Simulation summary

Task: estimate the PBE result for ordered HgSnS1.5Te0.5 in Pmmm.
Answer: formation enthalpy -0.20 eV atom⁻¹

Task: estimate the PBE result for GaAl2N3 in Cm (+1% uniaxial strain along [100]).
Answer: total energy per atom referenced to zero strain 0.938 meV per atom and uniaxial stress (tension positive) 2.824 GPa

Q: What does PET-OMat-S (machine-learned potential) give for ordered Zr0.5Ti0.5O2 in I-4m2 (+2% biaxial strain in the (001) plane)?
A: The average volume per atom is 13.4 Å3/atom.

Task: estimate the MACE-MPA-0+D3(BJ) (machine-learned potential) result for Cu2O in Pn-3m (+1.5% uniaxial strain along [001]) (remark: without LO-TO splitting).
Answer: top zone-centre optical mode 636 1/cm
When unstrained Cu2O (cuprite, Pn-3m) is measured, the highest zone-centre phonon is 605 cm⁻¹ (single crystal, infrared reflectance with Kramers-Kronig transformation).

Q: What does PBE give for wurtzite AlN in P63mc?
A: The average volume per atom is 10.6 Å3/atom.
Measurements on AlN (P63mc) find a volume of 10.43 Å³/atom (diffraction).

Task: estimate the PBE+U result for Eu3Co6Ga2 in Im-3m.
Answer: largest local spin magnetic moment μ_spin 6.800 μB

Q: What does PBE+D3(BJ) give for Cd2PI in R3m (-1.5% biaxial strain in the (0001) plane, other dimensions held) (remark: without LO-TO splitting)?
A: The top zone-centre optical mode is 309 1/cm.

Task: estimate the PBEsol result for ordered Hf0.25Zr0.5Ti0.25O2 in I-42m.
Answer: average volume per atom 10.9 Å3/atom

Q: What does HSEsol give for LaTiO3 in P3m1 (on the lattice of LaScO3)?
A: The largest local spin magnetic moment μ_spin is 0.685 μB.
As measured, unstrained LaTiO3 (orthorhombically distorted perovskite, Pnma) has an ordered moment of 0.46 μB (for Ti, neutron scattering).

Task: estimate the SevenNet-l3i5 (machine-learned potential) result for ZrPdTe2S2 in P2/m.
Answer: average volume per atom 25.1 Å3/atom

Task: estimate the LDA result for an ultrathin sheet of ordered Bi2S1.5Te1.5 (+1% uniaxial strain in its plane, at right angles to a shortest lattice vector).
Answer: conduction-band effective mass 0.11 mₑ

Q: What does r²SCAN give for Hf3N2O3 in Cmcm (+0.75% uniaxial strain along [001])?
A: The harmonic average of the effective mass of holes over crystal directions is 0.977 mₑ, the total energy per atom referenced to zero strain is 0.625 meV per atom and the uniaxial stress (tension positive) is 2.096 GPa.